First-principles data

With PBE0@PBE, we obtain for ordered Hf0.25Zr0.75O2 (#38) (shear strain of +5.4% between the [001] and [010] directions) a theoretical band gap of 6.90 eV. Calculations on ScTaV2Re2 (#44) (shear strain of +1.12% between the [001] and [010] directions) with MACE-MPA-0 (machine-learned potential) yield an energy relative to the unstrained cell of 0.451 meV/atom and a shear stress of 0.780 GPa. With AM05, we obtain for LaAgAl3 (#107) a density of states within about 0.2 eV of the Fermi level of 0.269 states/eV per atom. With DFT (PBEsol), we obtain for Ge5Sn (#119) (+0.75% strain applied along the [001] axis) a density of states within about 0.2 eV of the Fermi level of 0.048 states/eV per atom, an energy relative to the unstrained cell of 0.305 meV/atom and a uniaxial stress, positive in tension of 0.570 GPa. With DFT (PBE), we obtain for Cd4Sb6ICl (C2) a theoretical band gap of 0.75 eV. Calculations on CaIn2Si2 (#99) ((001) biaxial strain, ε = +1%) with DFT (r2SCAN) yield a lattice constant a of 4.431 Å, a lattice constant c of 7.196 Å, a density of 3.831 g/cm³, a mean distance to the nearest neighbour of 2.792 Å, a shortest distance from Si to its first shell of neighbours of 2.701 Å and a longest distance from Si to its first shell of neighbours of 3.241 Å. With PBE0@PBE, we obtain for SrAs2O6 (#162) a theoretical band gap of 6.36 eV. Calculations on Ir15Al4 (#123) with WC (remark: doubtful: it includes the strain energy of another functional's geometry) yield a formation energy of -0.15 eV/atom. With EAM (force field), we obtain for TiFe5Co6 (#10) a volume of 11.7 Å³/atom. Calculations on ZrSiS (#129) (+1.6% strain applied along the [100] axis) with DFT (PBE) yield an energy relative to the unstrained cell of 2.821 meV/atom and a uniaxial stress, positive in tension of 3.344 GPa. With hybrid DFT (HSE06), we obtain for SrFe2HfO6 (#123) a net magnetic moment of 1.00 μB/atom. Calculations on ordered CdSe0.2Te0.8 (#160) with PET-OMAD-S (machine-learned potential) yield a formation energy of -0.41 eV/atom. Calculations on WMo2ReS8 (#44) with PBE+D3(BJ) yield a formation energy of -0.84 eV/atom. With HSE06@PBE, we obtain for a 2D form of AlIn4GaTe3Se3 (in-plane ε_xx = ε_yy = +0.75%) (remark: doubtful) an ionization energy of 5.81 eV. Calculations on Hf2NbO6 (#164) with MACE-MPA-0 (machine-learned potential) (remark: without LO-TO splitting) yield a highest zone-center phonon frequency of 595 cm-1. With GW (G0W0 from PBE), we obtain for wurtzite InP a theoretical band gap of 0.95 eV. Experiment gives InP (P63mc) a band gap of 1.42 eV (nanostructure, 300 K, photoluminescence).